Simulation summary

Task: estimate the MACE-MPA-0 (machine-learned potential) result for Ti2W2NiCu3 (space group I4mm).
Answer: energy of formation 0.01 eV per atom

Task: estimate the r2SCAN result for HfWN (space group P31m) (+2.4% biaxial (11-20) strain at constant perpendicular cell length) (remark: doubtful).
Answer: energy relative to the unstrained cell 29.72 meV/atom

Task: estimate the PBEsol result for SnS2 (space group Fd-3m) (ε_[111] = +0.8%, uniaxial).
Answer: lattice constant a 10.37 Å, density 4.352 g/cm³, mean distance to the nearest neighbour 2.573 Å, shortest distance from Sn to its first shell of neighbours 2.570 Å, longest distance from Sn to its first shell of neighbours 2.578 Å and mean transverse strain -0.132 %
As measured, unstrained SnS2 (hexagonal, P-3m1) has a density of 4.5 g/cm³.

Q: What does PBEsol give for In4GaAs2Bi3 (space group I-4m2) (on the lattice of In4GaAs2Sb3) (remark: doubtful)?
A: The density of states within about 0.2 eV of the Fermi level is 0.080 states/eV per atom.

Q: What does RPBE give for Ti2Cl3I3 (space group Pm) (ε_[010] = +2.25%, uniaxial)?
A: The net moment is 0.00 μB per atom.

Task: estimate the r2SCAN result for ScGe2InTe5 (space group P3m1) (remark: doubtful: it includes the strain energy of another functional's geometry).
Answer: energy of formation -0.49 eV per atom

Task: estimate the PBEsol result for rocksalt HfN.
Answer: bulk modulus 294 GPa
Measurements on it find a bulk modulus of 260 GPa.

Task: estimate the SCC-DFTB (tight binding) result for Ag (space group C2/m) (+2.4% biaxial (001) strain at constant perpendicular cell length).
Answer: density of states within about 0.2 eV of the Fermi level 0.350 states/eV per atom, mean Fermi velocity 11.44 10⁵ m/s, energy relative to the unstrained cell 14.25 meV/atom and mean in-plane stress, positive in tension 4.693 GPa

Q: What does PBE give for KLiTa2O6 (space group R32) (remark: doubtful: it includes the strain energy of another functional's geometry)?
A: The energy of formation is -2.63 eV per atom.

Q: What does PBE give for LuFeAl (space group Amm2)?
A: The energy of formation is -0.35 eV per atom.

Q: What does PBEsol give for Y3TaO7 (space group Cmmm) (remark: doubtful: it includes the strain energy of another functional's geometry)?
A: The energy of formation is -3.48 eV per atom.

Task: estimate the PBEsol result for GaAl3P4 (space group Pmm2).
Answer: volume 19.6 Å³ per atom

Task: estimate the PBE+U result for RbK3V2O6 (space group P63/mcm).
Answer: calculated gap between filled and empty bands at the mesh's k-points, which can be wider than the band gap (0 if under 0.1 eV) 1.04 eV

Task: estimate the LDA result for SnGe3 (space group R3m).
Answer: energy of formation 0.05 eV per atom

Task: estimate the PBE+U result for NaCr3Al4O12 (space group R-3).
Answer: energy of formation -2.60 eV per atom

Task: estimate the PBE+U result for TiGeO4 (space group Cmmm) ((100) plane strained biaxially by +1%).
Answer: energy relative to the unstrained cell 3.340 meV/atom and mean in-plane stress, positive in tension 5.015 GPa